crystal	symmetry	functional	formation energy per atom [eV per atom]	experiment
Ge2 Si8 Ta2 W3	I4/mmm	r²SCAN+rVV10	-0.29	-
Be1 Ge1 La2 O6	Fm-3m	hybrid DFT (HSE06)	-2.79	-
CuGaAl4Se8	P-42m	DFT (r2SCAN)	-0.87	-
FeF4 (iron tetrafluoride)	C2/c	r²SCAN+U	-2.08	-
In1 Se2	C2/m	r²SCAN+rVV10	-0.51	-
Ca1 Ge2 Ru1 Tc1	I-4m2	DFT (r2SCAN)	-0.42	-
calcite-type vanadium borate	R-3c	r²SCAN+U	-2.64	-
Mg4 N4 Zr1	Cmcm	hybrid DFT (HSE06)	-0.98	-
Mg1 N6 Zr4	C2/c	DFT (r2SCAN)	-1.71	-
Ag3Cu8AuO6	C2/m	r²SCAN+U	-0.46	-
K5 Se2 Te1	I4/m	HSE06+D3	-1.22	-
Cd2 Cs2 Ga2 K1 Rb2 Se8 Tl1	P21	DFT (r2SCAN)	-1.10	-
Ca2 La2 Li12 Te3	P4/nmm	DFT (r2SCAN)	-0.57	-
As1 Cd2 In1 Mg2 Se4	R3m	DFT (r2SCAN)	-0.96	-
Bi1 Lu1 O4	Cmmm	DFT (r2SCAN)	-2.15	-
Cr1 N10 O2 Sn3 Zn8	Pc	DFT (r2SCAN)	-0.37	-
MnFe2Ge2	Pmma	DFT (r2SCAN)	-0.05	-
Cl6 Ga3 In3 Se5 Te1	P1	hybrid DFT (HSE06)	-0.92	-
NiCr2O7 (nickel dichromate)	P63/m	r²SCAN+U	-1.55	-
Be3 Tc1	Pm-3m	DFT (r2SCAN)	-0.28	-
NaNbO3 (sodium niobate)	Cmc21	r²SCANh	-2.67	NaNbO3 (orthorhombic perovskite, Pbcm): formation enthalpy = -1299 kJ/mol, or -2.692 eV/atom (powder, 298 K, oxide melt solution calorimetry with thermochemical cycle)
As6 Be1 Zn8	P-1	DFT (r2SCAN)	-0.19	-
Cs2Co2PtTe6	P21/c	DFT (r2SCAN)	-0.51	-
Sr2SiO4 (strontium orthosilicate)	P21/c	DFT (r2SCAN)	-3.30	Sr2SiO4 (phase not stated): formation enthalpy = -2304.5 kJ/mol (298 K)
HfTiO4 (hafnium titanate)	P-1	r²SCANh	-3.58	HfTiO4 (orthorhombic alpha-PbO2 type, disordered, Pbcn): formation enthalpy = -2034 kJ/mol (powder, 298 K, oxide-melt solution calorimetry with tabulated oxide enthalpies)
In2O3 (indium(III) oxide)	C2/m	DFT (r2SCAN)	-1.76	In2O3 (Ia-3): formation enthalpy = -927.4 kJ/mol, or -1.922 eV/atom (298 K)
bct triiron boride	-	DFT (r2SCAN)	-0.15	-
Mg1 N3 Zr2	Immm	r²SCAN+rVV10	-1.79	-
normal spinel Mg2SnO4	Fd-3m	hybrid DFT (HSE06)	-2.30	-
Mo1 N4 W1	P-6m2	DFT (r2SCAN)	-0.39	-
O6 Sn2 Zr1	C2/m	DFT (r2SCAN)	-2.40	-
C1 Hf2 S2	P-3m1	rev-vdW-DF2	-1.30	-